Formula, Symmetry, System, Method, Remark, Bulk modulus [GPa], experiment
Ti4InO2S, P-6m2, -, SevenNet-l3i5 (machine-learned potential), -, 165, -
ScVO4, Cmcm, -, PBEsol, -, 88, "ScVO4 (zircon, I41/amd): bulk modulus 178 GPa (300 K, high-pressure powder XRD)"
cubic Au1 Ga1 Sn1, F-43m, -, r²SCAN, -, 79, -
trigonal Pt1 S2 Se2 Ti1, P-3m1, -, BEEF-vdW, doubtful: it relaxed to a cell whose proportions differ from the given one's by over 8%, 24, -
MgY2S3, P-3m1, -, SevenNet-l3i5 (machine-learned potential), -, 76, -
orthorhombic Al1 Ga3 N1 P3, Amm2, -, PBEsol, -, 98, -
triclinic As1 Ga6 N2 P2 Sb1, P1, -, PBEsol, -, 91, -
MgCdAs4, F222, 1 + 1 superlattice, PET-OMat-S (machine-learned potential), -, 33, -
InGaS2, Pmn21, -, PBEsol, doubtful: it relaxed to a cell whose proportions differ from the given one's by over 8%, 36, -
orthorhombic Al1 Ga2 N2 P1, Imm2, -, PBEsol, -, 140, -
tetragonal ordered ScSb0.5As0.5, P4/mmm, -, PBEsol, -, 80, -
Sr2BaPbTe4, P2/m, -, PBEsol, -, 36, -
tetragonal Cu2 Mo1 Ni1, P4mm, -, PET-OMat-S (machine-learned potential), -, 177, -
cubic Cr1 Mo3, Pm-3n, -, r²SCAN, -, 272, -
tetragonal Ag3 Mg4 Rb1 Sb4, I4mm, -, PET-OMAD-S (machine-learned potential), -, 19, -
rhombohedral Ge7 S5 Se1 Te1, R3m, -, MACE-MPA-0 (machine-learned potential), -, 36, -
Nb3Mo3CuAl, Pmm2, -, PBEsol, -, 208, -
monoclinic In1 Li2 S3 Se1 Y1, Pm, -, PET-OMat-S+D3(BJ) (machine-learned potential), -, 53, -
orthorhombic Mo1 Nb6 Rh1, Cmmm, -, PBEsol, -, 211, -
orthorhombic magnesium tungstate, Cmcm, -, PET-OMAD-S (machine-learned potential), -, 57, "MgWO4 (wolframite, P2/c): bulk modulus 160 GPa (powder, high-pressure x-ray diffraction)"
MgYInCu, F-43m, -, PBEsol, -, 68, -
cubic Ca6 F1 N1 Pb1 Sn1, F-43m, -, LDA, -, 55, -
tetragonal B2 La2 Ni1 Pd1 Rh4, I4/mmm, -, HSE12, -, 173, -
monoclinic Ge1 Li2 S3 Se1 Sn1, Cm, -, PBEsol, -, 26, -
monoclinic Ba3 S2 Se4 Sr3, Cm, -, MACE-MPA-0+D3(BJ) (machine-learned potential), -, 43, -
orthorhombic Ga5 N4 P1, Imm2, -, GFN1-xTB (tight binding), -, 85, -
rhombohedral Li1 Sc1 Te2, R-3m, -, PBEsol, -, 39, -
CsRb2KH4, Cmmm, -, PET-OMat-S (machine-learned potential), -, 11, -
ZrNi6Al, P4/mmm, -, PBEsol, -, 198, -
hexagonal Bi1 Li1 Sr1, P63/mmc, -, SevenNet-l3i5+D3(BJ) (machine-learned potential), -, 36, -
trigonal S3 Se3 Sn1 Ti2, P3m1, -, rVV10, -, 38, -
tetragonal B5 N4 P1, I-4m2, -, PBEsol, -, 313, -